Computed values

| compound | space group | system | functional | remark | result | experimental value |
|---|---|---|---|---|---|---|
| ordered Ta0.5Nb0.5W | Imm2, no. 44 | - | GGA-PBEsol | - | bulk elastic modulus 254 GPa | - |
| LiLu2TaO6 | P21/c | - | AK13 | doubtful | harmonic average of the effective mass of holes over crystal directions 2.800 mₑ | - |
| Y2SiS | I41/amd, no. 141 | - | HSE | doubtful: it includes the strain energy of another functional's geometry | formation energy from the elements -1.60 eV/atom | - |
| AuAg4Sn | C2/m, no. 12 | - | HSE | - | computed energy band gap 0.00 eV | - |
| BaCu2GeSe4 | I222, no. 23 | under biaxial strain of +1.5% in the (001) plane | OFR2 | - | V/N 25.4 Å3/atom | - |
| Y2RuPdZn | Imm2, no. 44 | - | PET-OMat-S (machine-learned potential) | - | V/N 20.4 Å3/atom | - |
| HfAl7 | Fm-3m, no. 225 | - | DFT-LDA | - | V/N 16.4 Å3/atom | - |
| SrPdAuSi2 | I-4m2 | +1.2% uniaxial strain along [110] | vdW-DF2 | - | electronic DOS in a window of about ±0.2 eV centered on the Fermi energy 0.469 states/eV per atom; elastic strain energy 0.321 meV atom⁻¹; σ (uniaxial, tension positive) 0.417 GPa | - |
| MgHfPtZn | F-43m | - | TM | - | computed energy band gap 0.00 eV | - |
| Ag2InGaSe4 | I-42m | - | GGA-PBEsol | without LO-TO splitting | highest-frequency Γ mode without LO–TO splitting 244 cm⁻¹ | - |
| ordered LiTaSe0.5S1.5 | P3m1, no. 156 | - | PET-OMat-S (machine-learned potential) | - | G_VRH 50.09 GPa; Young's modulus E in the Hill approximation 124.3 GPa; elastic stiffness constant C11 169.2 GPa; elastic stiffness constant C12 60.94 GPa; elastic stiffness constant C13 37.99 GPa; elastic stiffness constant C33 122.7 GPa | - |
| Cu2CrS4 | P-42m | +2% biaxial strain in the (001) plane | r²SCAN+rVV10 | - | elastic strain energy 6.244 meV atom⁻¹; half-trace of the in-plane stress tensor (compression negative) 2.438 GPa | - |
| CaTi2O4-type magnesium aluminium oxide | - | -0.5% strain applied along the [001] axis | GGA-PBEsol | - | lowest optical-branch frequency at the BZ center (negative for an imaginary mode) 111.1 cm⁻¹; mean high-frequency relative permittivity 3.328; polarization-averaged long-wavelength refractive index 1.824 | unstrained MgAl2O4 (Fd-3m): electronic permittivity 3 (from n squared); unstrained MgAl2O4 (spinel, Fd-3m): refractive index 1.71 (at 589 nm, natural gem) |
| chalcopyrite-type zinc germanium diphosphide | - | under biaxial strain of +0.5% in the (110) plane | SevenNet-0 (machine-learned potential) | - | elastic strain energy 0.337 meV atom⁻¹; half-trace of the in-plane stress tensor (compression negative) 0.528 GPa | - |
| TiNb2Ru3 | P4/mmm, no. 123 | - | GGA-PBEsol | - | elastic stiffness constant C33 339.1 GPa; elastic stiffness constant C44 79.59 GPa; Poisson's ratio from the Hill-averaged bulk and shear moduli 0.355; isotropic aggregate V_P 5.988 km s⁻¹; polycrystalline shear wave velocity 2.836 km s⁻¹; θ_D from the mean sound velocity 385.2 K | - |
| ZrTaTi2Si4 | Pm, no. 6 | - | AM05 | - | formation energy from the elements -0.82 eV/atom | - |
| Au5In | P-62m, no. 189 | - | GGA-PBEsol | - | bulk elastic modulus 154 GPa | - |
| TiCo4Al3 | I4/mmm, no. 139 | - | PET-OMat-S (machine-learned potential) | - | bulk elastic modulus 177 GPa | - |
| MgWRh2 | P4/mmm | +3% biaxial strain in the (100) plane | TASK | doubtful | mean magnitude of the group velocity on the Fermi surface 5.362 10⁵ m/s | - |
| Y3AlN | Pm-3m, no. 221 | - | DFT-LDA | - | electronic DOS in a window of about ±0.4 eV centered on the Fermi energy 0.369 states/eV per atom; G_VRH 74.54 GPa; Young's modulus E in the Hill approximation 179.5 GPa; elastic stiffness constant C11 213.1 GPa; elastic stiffness constant C12 45.06 GPa; elastic stiffness constant C44 68.82 GPa | - |
| ordered Sc0.75Al0.25N | Cmmm, no. 65 | - | r²SCAN | - | θ_D from the mean sound velocity 924.1 K | - |
| ordered In0.4Ga0.2Al0.4Sb | R3m, no. 160 | external pressure of 1 GPa | r²SCAN | - | unit-cell edge length a 4.438 angstrom; lattice constant c 54.47 angstrom; D_calc 5.158 g cm⁻³; mean NN distance 2.692 angstrom | - |
| HfZrCS | P-6m2, no. 187 | - | r²SCAN | - | electronic DOS in a window of about ±0.2 eV centered on the Fermi energy 0.189 states/eV per atom | - |
| LiSeSbS | Pm, no. 6 | +1.5% [001]/[010] shear strain | HSE | doubtful: the k-points may have missed a band edge, or a crossing of bands | computed minimum direct band gap 0.230 eV | - |
| CaHfF6 | Fm-3m, no. 225 | - | DD-r²SCANH | - | computed energy band gap 13.70 eV | - |
| NaIrSSe | R3m, no. 160 | - | PET-OMAD-S (machine-learned potential) | - | V/N 19.1 Å3/atom | - |
| BiSbTe2Br2 | Pm, no. 6 | at the lattice parameters of BiSbTe2I2 | r²SCAN+D3(BJ) | - | lowest optical-branch frequency at the BZ center (negative for an imaginary mode) 42.66 cm⁻¹ | - |
| TaW5 | Cmmm, no. 65 | external pressure of 6 GPa | vdW-DF3-opt1 | - | electronic DOS in a window of about ±0.2 eV centered on the Fermi energy 0.389 states/eV per atom | - |
| magnesium metagermanate ilmenite | - | -0.5% strain applied along the [0001] axis | GGA-PBEsol | - | V/N 9.7 Å3/atom | unstrained MgGeO3 (R-3): volume 9.67 Å³/atom (diffraction) |
| Ti3WO8 | Immm, no. 71 | - | GGA-PBEsol | doubtful | formation energy from the elements -2.81 eV/atom | - |
| MgZr2Sn | P4/mmm | - | DFT-LDA | - | lowest optical-branch frequency at the BZ center (negative for an imaginary mode) 137.3 cm⁻¹ | - |
| Ni5AuSn6 | R-3, no. 148 | external pressure of 12 GPa | HSE | - | V/N 16.4 Å3/atom | - |